Simulation summary

* Sr3PCl3 (space group Pm-3m): r2SCAN meta-GGA lattice constant a 6.027 angstrom, ρ 3.035 g/cm³, average distance from each atom to its closest neighbor 3.014 angstrom
* Hf₃TaN (space group Pm3̄m): MACE-MPA-0 (machine-learned potential) E_f -0.71 eV atom⁻¹
* MgBiO₃ (space group R3̄): SevenNet-0 (machine-learned potential) E_f -1.64 eV atom⁻¹
* barium orthogermanate (space group I4/mmm), +2% uniaxial strain along [001]: HSE06 hybrid DFT mean atomic volume 14.9 A^3/atom
* BaMgTiSe₄ (space group P4/nbm): r2SCAN meta-GGA lowest optical-branch frequency at the BZ center (negative for an imaginary mode) 32.08 cm^-1, ⟨ε_∞⟩ 4.702, static refractive index n(0) averaged over directions 2.168, double refraction (n_e − n_o) -0.028
* Pt5SnSi (space group P4/mmm): OFR2 density of electronic states g(E) within roughly 0.2 eV on either side of the Fermi level 0.154 states/eV per atom
* SrAg₅ (space group F4̄3m), at 1 GPa: HISS mean atomic volume 21.3 A^3/atom [lab value: SrAg5 (P6/mmm) at ambient pressure: volume = 21.29 Å³/atom (diffraction)]
* CsKSe (space group P4/nmm): r2SCAN meta-GGA (remark: without LO-TO splitting) top zone-centre optical mode 148 cm^-1
* Rb₅AgO₂Te (space group P4/mmm): DFT (PBEsol) static k value 8.1
* ScCu₄Ga (space group Cmmm), on the lattice of YCu4Ga: DFT (PBEsol) λ_ep 0.477, conduction-electron mean free path at 300 K 5.865 nm
* Ag₄S₃O₃ (space group P1): MN15-L calculated smallest direct gap 0.534 eV
* ordered In₂S₀.₅Se₀.₅ (space group C2/m), +2% biaxial strain in the (001) plane, other dimensions held: AM05 calculated E_g 0.00 eV
* MoCuAl (space group P4/nmm): MACE-MPA-0 (machine-learned potential) (remark: without LO-TO splitting) top zone-centre optical mode 277 cm^-1
* Co₂Al₃RuCu₂ (space group I4mm): DFT (PBEsol) (remark: doubtful: it relaxed to a cell whose proportions differ from the given one's by over 8%) density of electronic states g(E) within roughly 0.4 eV on either side of the Fermi level 0.818 states/eV per atom, near-E_F spin polarization -14.09 %, highest zone-center phonon frequency of the computed cell 390.7 cm^-1, maximum spin magnetic moment on a single atom 0.695 μ_B, mixing energy relative to CoRu₂Cu and CoAl₂Cu in the P4/mmm structure 23.25 meV/atom
* As₂O₂Se (space group I4/mmm): MS0 mean atomic volume 14.2 A^3/atom
* SrCa₂NP (space group P4/mmm): r2SCAN meta-GGA calculated smallest direct gap 0.714 eV